Simulation summary

## TiNb2N3 (P-6m2)
LDA results
density of electronic states g(E) within roughly 0.2 eV on either side of the Fermi level: 0.394 states/eV per atom

## Cu3Au-type NbIr3
vdW-DF2 results
C44: 192.9 GPa
Poisson's ratio from the Hill-averaged bulk and shear moduli: 0.240
longitudinal sound velocity vl (polycrystalline): 5.226 km/s
speed of sound (shear waves, polycrystal): 3.056 km/s
Debye temperature from elastic wave velocities: 399.1 K

## Y3Ag2Ir intermetallic (P-3m1)
revTPSS results
density of electronic states g(E) within roughly 0.4 eV on either side of the Fermi level: 0.645 states/eV per atom

## NiSi3P4 (I-42m)
PBEsol results
unit cell dimension a: 5.163 Å
lattice parameter c: 10.35 Å
theoretical density: 3.211 g/cm3
average distance from each atom to its closest neighbor: 2.191 Å
shortest Si–neighbor distance in the first coordination shell: 2.254 Å
maximum distance from Si to its first-shell neighbors: 2.279 Å
lab value: a = 5.155, c = 10.345 Å (tetragonal famatinite type, 300 K, powder XRD)

## Sr4Te3S (Pm-3m)
PBEsol results
theoretical density: 4.668 g/cm3
average distance from each atom to its closest neighbor: 3.241 Å
unit cell dimension a: 6.481 Å
average distance d_avg from S to the 6 nearest atoms: 3.241 Å
average distance d_avg from Te to the 6 nearest atoms: 3.241 Å

## ScAuAl intermetallic (P6_3mc)
PBEsol results
bulk modulus B: 106 GPa

## indium gallium nitride InGaN2 (P3m1)
PBEsol results
formation enthalpy: -0.25 eV atom⁻¹

## dhcp gold
LDA+SOC results
density of electronic states g(E) within roughly 0.2 eV on either side of the Fermi level: 0.305 states/eV per atom
average electron speed at the Fermi level: 12.33 10⁵ m/s

## delta-titanium hydride (Fm-3m)
PBE results
density of electronic states g(E) within roughly 0.4 eV on either side of the Fermi level: 0.461 states/eV per atom

## beta-beryllium oxide, +2.25% shear strain between [100] and [001]
PBEsol on HSE06 bands + SOC results
electron mobility (directional average, 300 K): 454.3 cm2/V·s

## indium aluminum phosphide InAlP2 (P-4m2)
HSE06@PBE results
theoretical min. direct gap: 2.527 eV
lab value: In0.5Al0.5P (zincblende random alloy, F-43m): smallest direct gap = 2.6 eV (film, low-temperature optical absorption)

## B2 IrAl
PBE results
average volume per atom: 13.7 A^3/atom